Formula	Symmetry	experiment	Method	Result
Sc4RhCu2Pb	R-3m	-	PET-OMat-S (machine-learned potential)	cell volume per atom 19.0 Å^3/atom
full-Heusler Co2FeGe	-	net moment = 1.44 μB/atom	LDA	net magnetization 1.20 μB per atom